First-principles data

HSE gives HfZr2GeO8 (Pm, No. 6) a calculated lowest direct band-gap energy E_dir of 5.738 eV.
PBE0@PBE predicts that CsHgSbSe3 (Cmc2_1, No. 36) (+2% biaxial strain in the (100) plane, other dimensions held) has a calculated lowest direct band-gap energy E_dir of 2.475 eV. In experiments on unstrained CsHgSbSe3 (Cmcm), the band gap is 1.6 eV (powder, diffuse reflectance).
PBEsol0 predicts that Mg2TiGeO6 (R3, No. 146) (-2.4% biaxial strain in the (10-10) plane) has a calculated lowest direct band-gap energy E_dir of 5.691 eV.
GW (G0W0 from LDA) gives cubic perovskite PbSnO3 a calculated lowest direct band-gap energy E_dir of 3.509 eV. In the lab, PbSnO3 (Fd-3m) shows a band gap of 2.8 eV (powder, UV-vis diffuse reflectance).